Calculated properties

Q: What does PBEsol+SOC give for the PrIr2Ge2 (100) surface [P4/nmm] (4.2 Å film)?
A: The work function is 3.71 eV.

Q: What does N12 give for alpha-quartz germanium dioxide [P3121]?
A: The calculated widest gap near the Fermi level is 3.703 eV and the calculated gap between filled and empty levels is 3.703 eV.
As measured, it has a band gap of 6.6 eV (hexagonal, quartz type).

Task: estimate the rVV10+SOC result for the (001) surface of NbVB [I4/mmm] (19.5 Å film).
Answer: work function 4.05 eV

Task: estimate the DFT (LDA) result for the Ni2MnGa (100) surface [I4/mmm] (7.5 Å film).
Answer: net moment 0.99 μB/atom

Task: estimate the LAK result for Ni6TiSi2Ge2 [Amm2].
Answer: density of states within about 0.4 eV of the Fermi level 0.535 states/eV per atom

Q: What does DFT-r2SCAN give for the point defect Ag_Al in rhombohedral perovskite lanthanum aluminate (1 in 8)?
A: The net spin moment of the cell is 2 μB and the largest spin moment on one atom is 0.836 μB.

Task: estimate the GW (G₀W₀@PBEsol) result for the yttrium tantalate (110) surface [I41md] (12.2 Å film).
Answer: calculated smallest direct gap 5.654 eV
As measured, bulk YTaO4 (C2/c) has a band gap of 5.0 eV (transmittance).

Q: What does DFT-r2SCAN give for the RaMnSbF (100) surface [P4/nmm] (6.7 Å film) (remark: not the ground state; doubtful)?
A: The work function is 2.51 eV.

Q: What does DFT-r2SCAN give for the point defect Vac_Pt[0] (site 1 of 5) in VPt14Zn [P4/mmm] (32-atom cell, from the pure elements)?
A: The defect formation energy is 0.55 eV.

Q: What does DFT-PBEsol give for TiMnFeAl [F-43m]?
A: The energy of formation is -0.39 eV/atom.

Q: What does HSE06+D3(BJ) give for a two-dimensional crystal of Hf2NbTe6 [C2/m] (2 layers)?
A: The work function is 4.76 eV.

Task: estimate the HISS result for MgScCo4B4 [P4/mmm].
Answer: density of states within about 0.4 eV of the Fermi level 0.262 states/eV per atom

Task: estimate the DFT (LDA) result for UAuCu4 [F-43m] (remark: not the ground state).
Answer: density of states within about 0.4 eV of the Fermi level 1.505 states/eV per atom, spin polarisation near the Fermi level 65.30 % and largest spin moment on one atom 1.145 μB

Task: estimate the DFT-HSE06 result for the SmRh2Ge2 (100) surface [I4/mmm] (4.1 Å film) (remark: doubtful: it includes the strain energy of another functional's geometry).
Answer: surface energy 1.46 J/m2

Q: What does DFT-r2SCAN give for the point defect V_La[0] in LaCuO3 [P21/c] (40-atom cell)?
A: The net spin moment of the cell is 3 μB and the largest spin moment on one atom is 0.559 μB.

Q: What does DFT-PBEsol give for CaRuCoAs2 [I-4m2]?
A: The lowest optical phonon at the zone centre (negative if imaginary) is 132.5 cm⁻¹.

Q: What does DFT-r2SCAN give for V2CuGa [P21/m]?
A: The volume is 13.2 Å³/atom.

Task: estimate the r2SCAN+rVV10 result for the point defect V_As[0] (site 2 of 3) in ordered AlP0.25As0.375Sb0.375 [Cm] (32-atom cell, from the pure elements).
Answer: defect formation energy 4.23 eV

Q: What does DFT-r2SCAN give for B substituting for Zn in ZnAlPS [R3m] (1 in 16) (remark: doubtful)?
A: The substitution energy is 3.83 eV.

Task: estimate the DFT-HSE06 result for NdCuGa3 [I4mm].
Answer: calculated band gap 0.00 eV

Task: estimate the OFR2 result for Co4Ag5Cu3 [P3m1].
Answer: density of states within about 0.4 eV of the Fermi level 0.647 states/eV per atom, spin polarisation near the Fermi level -53.80 % and largest spin moment on one atom 1.829 μB

Q: What does DFT-r2SCAN give for P substituting for Se (next to 1 Cd, 1 Mg and 2 Zn) in MgCdZn2Se4 [Cm] (1 in 16)?
A: The substitution energy is 2.50 eV.

Q: What does r2SCAN+D3(BJ) give for GaAlSe3 [Cmc21]?
A: The energy of formation is -0.83 eV/atom.

Task: estimate the MS1 result for the point defect Nb_Ti (site 3 of 3) in ordered Hf0.5Ti1.5AlC [P3m1] (1 in 12).
Answer: substitution energy 0.23 eV